In the lab, unstrained Na3BiO4 (monoclinic, P2/c) shows a band gap of 2.61 eV (powder). With HSE06@PBE, we obtain for Na3BiO4 in Cmmm (-2.4% biaxial strain in the (001) plane) a calculated smallest valence-to-conduction band gap at the same k-point of 2.537 eV.

In the lab, unstrained AlPS4 (P222) shows a volume of 23.99 Å³/atom (diffraction). Calculations on AlPS₄ in I222 (+0.8% biaxial strain in the (001) plane) with DFT-LDA yield a cell volume per atom of 22.7 Å^3/atom.

In the lab, O2Si (P3221) shows a C44 of 57.94 GPa (α-quartz, single crystal, 298 K), a Poisson's ratio of 0.08 (quartz), a longitudinal speed of sound of 6.05 km/s (α-quartz, 298 K), a transverse speed of sound of 4.09 km/s (295 K, Voigt-Reuss-Hill average of measured elastic constants) and a Debye temperature of 570 K (α-quartz, 298 K, from elastic constants). Calculations on alpha-quartz O₂Si with Vashishta (force field) yield a single-crystal elastic constant C44 of 32.05 GPa, a VRH Poisson's ratio of 0.212, a vL (polycrystal) of 5.322 km s⁻¹, a speed of sound (shear waves, polycrystal) of 3.217 km s⁻¹ and a Debye temperature from elastic wave velocities of 455.2 K.

When Sb2Se3 (R-3m) is measured, a = 4.02 Å (film, 15 nm, RHEED). When Sb2Se3 (orthorhombic, Pnma) is measured, the density is 5.81 g/cm³. Calculations on rhombohedral Sb₂Se₃ in R-3m with PBE+D3(BJ) yield a lattice parameter a of 4.025 Å, a cell parameter along the c axis of 27.98 Å, a ρ_calc of 6.097 g/cc and an average nearest-neighbour interatomic distance of 2.836 Å.

In experiments on unstrained PbS (Fm-3m), the refractive index is 3.88 (at 413.3 nm). In experiments on unstrained PbS (NaCl type, Fm-3m), the electronic permittivity is 18.4 (77 K). Calculations on galena (PbS) in Fm-3m (+3.6% uniaxial strain along [111], other dimensions held) with DFT (PBE) (remark: doubtful) yield a direction-averaged optical dielectric constant of 14.96 and a directionally averaged long-wavelength refractive index of 3.868.

As measured, O2Zr (P21/c) has a bulk modulus of 159 GPa (powder, 298 K, synchrotron X-ray diffraction under hydrostatic pressure). With PET-OMAD-S (machine-learned potential), we obtain for t-O₂Zr a bulk modulus K of 183 GPa.

Measurements on Ba2MoNiO6 (Fm-3m) find an ordered moment of 2.04 μB (for Ni, neutron powder diffraction). Calculations on double perovskite Ba₂MoNiO₆ with revTPSS yield a largest local magnetic moment (spin contribution) of 1.604 μB.

With DFT (PBE), we obtain for B₆Co₆ErNi₆ in R-3m a cell volume per atom of 9.9 Å^3/atom.

With SevenNet-0 (machine-learned potential), we obtain for Co2NiSi6 in I4/mmm an E_form of -0.45 eV/atom.

With DFT (PBEsol), we obtain for FeNiP in P-62m a D(E) averaged from about 0.2 eV below to about 0.2 eV above EF of 0.543 states/eV per atom, a spin polarization around the Fermi energy of -67.15 % and a largest local magnetic moment (spin contribution) of 1.283 μB.

Calculations on HfSi₄Ta₂Zr in Pmm2 (-1% biaxial strain in the (001) plane) with DFT (PBE) (remark: doubtful) yield a strain energy of 2.561 meV/atom.

With DFT (PBE), we obtain for Ru6PbGe in P-6m2 an average nearest-neighbour interatomic distance of 2.722 Å, a lattice parameter a of 5.617 Å, a cell parameter along the c axis of 4.427 Å and a mean distance d_avg of the 12 nearest atoms from the Ru site of 2.775 Å.